Computed values

With DFT (PBE), we obtain for α-quartz SiO2 [P3_121] (remark: without LO-TO splitting) a highest Γ-point phonon frequency of 1138 1/cm. In experiments on SiO2 (P3121), the highest zone-centre phonon is 1157 cm⁻¹ (1.5 K, infrared reflectivity fit).
With DFT-LDA, we obtain for monoclinic Mg3 S8 Zn5 [Pm] a mean atomic volume of 19.8 Å³ per atom.
Calculations on orthorhombic Hf1 S4 Sn1 [Imma] with AM05 yield a hole effective mass (harmonic mean over directions) of 0.704 mₑ.
With HSE06 hybrid DFT, we obtain for BiMnS3 [C2/m] a net magnetization of 0.00 μB per atom.
With DFT (PBEsol), we obtain for trigonal Al2 Ga1 P3 [P3m1] ((11-20) biaxial strain, ε = -1%) a CBM effective mass of 0.34 mₑ.
Calculations on K6MnTe4 [P63mc] (spins ferromagnetic) with SCAN (remark: doubtful: it includes the strain energy of another functional's geometry) yield a heat of formation of -1.11 eV per atom.
With PBE+D3(BJ), we obtain for tetragonal O2 Sn1 [I-42d] a heat of formation of -1.30 eV per atom. In experiments on O2 Sn1 (rutile, P42/mnm), the formation enthalpy is -138.8 kcal/mol.
Calculations on trigonal S5 Sn2 Te3 W2 [P3m1] ((0001) biaxial strain, ε = +0.5%) with r2SCAN+D3(BJ) yield an electronic density of states near the Fermi level (within about 0.4 eV) of 0.219 states/eV per atom, a strain energy per atom of 0.662 meV/atom and a mean biaxial stress (tension positive) of 0.965 GPa.
Calculations on Cd2SeTe [R3m] (+3% biaxial strain in the (0001) plane) with DFT (PBE) yield a mean atomic volume of 34.2 Å³ per atom.
Calculations on triclinic As1 Bi1 F12 Li2 [P-1] ((001) biaxial strain, ε = -0.8%) with B3LYP yield a calculated E_g^dir of 5.062 eV.
Calculations on orthorhombic Au3 P1 S4 [Pmn2_1] (keeping the Ag3PS4 lattice) with DFT (PBEsol) yield a hole effective mass (harmonic mean over directions) of 0.733 mₑ.
Calculations on trigonal S2 Se2 Ta1 W1 [P3m1] ((0001) biaxial strain, ε_∥ = +1.5%, ε_⊥ = 0) with DFT (PBEsol) yield a calculated E_gap of 0.00 eV.
Calculations on rhombohedral In1 N4 Sc2 Y1 [R-3m] with DFT (PBEsol) yield a calculated E_gap of 0.64 eV.
With DFT (PBE), we obtain for tetragonal Hf1 O9 Sn2 Sr3 [P4/mmm] a calculated E_gap of 1.65 eV.
Calculations on rhombohedral Al1 Li1 Se2 [R3m] with DFT (PBE) yield a hole effective mass (harmonic mean over directions) of 0.683 mₑ.
With DFT (PBEsol), we obtain for orthorhombic Al1 F5 Fe1 [Immm] a cell parameter a of 3.587 Å, a length of lattice vector b of 6.200 Å, a lattice constant c of 7.487 Å, a ρ_calc of 3.547 g cm⁻³, a mean distance to the closest neighbouring atom of 1.829 Å and a minimum distance from Fe to its nearest neighbors of 1.933 Å. Experimentally, it has a = 3.557, b = 6.203, c = 7.429 Å (diffraction, on the paper's own axes).
Calculations on orthorhombic Re1 W2 [Fmmm] ((001) biaxial strain, ε = +2%) with EAM (force field) yield a strain energy per atom of 24.79 meV/atom and a mean biaxial stress (tension positive) of 11.82 GPa.
Calculations on orthorhombic Hg2 Mg1 O4 Zn1 [Pmmm] (4 GPa) with r2SCAN meta-GGA yield a longest center-to-vertex distance in the Mg coordination polyhedron of 2.291 Å and a relative volume change of -2.476 %.
With PBE+D3(BJ), we obtain for TiSnS4 [P3m1] (remark: doubtful) a hole effective mass (harmonic mean over directions) of 0.762 mₑ.
Calculations on HgSiN2 [P3m1] with r2SCAN meta-GGA yield a mean atomic volume of 12.3 Å³ per atom.
With DFT (PBEsol), we obtain for a two-dimensional crystal of Se1 Te1 W1 (remark: doubtful) a valence band maximum below the vacuum level of 4.67 eV.
Calculations on trigonal As1 Ga2 P1 [P3m1] ((10-10) biaxial strain, ε = -2%) with HSE06@PBE yield a calculated E_g^dir of 1.411 eV. In experiments on GaP0.5As0.5 (alloy, F-43m), the smallest direct gap is 2.04 eV (polycrystal, 1e+17 carriers per cm³, 300 K, electroreflectance).
Calculations on VO2(R) ((001) biaxial strain, ε = +2.4%) with DFT (PBE) yield a mean atomic volume of 10.3 Å³ per atom. In experiments on unstrained VO2 (P42/mnm), the volume is 9.77 Å³/atom (diffraction).
Calculations on KYCdN2 [P-4m2] with PET-MAD-S 1.6 (machine-learned potential) yield a polycrystalline shear modulus in the Voigt-Reuss-Hill approximation of 20.36 GPa, a Young's modulus E in the Hill approximation of 52.69 GPa, an elastic stiffness constant C11 of 102.3 GPa, an elastic stiffness constant C12 of 56.73 GPa, an elastic stiffness constant C13 of 10.82 GPa and an elastic stiffness constant C33 of 57.96 GPa.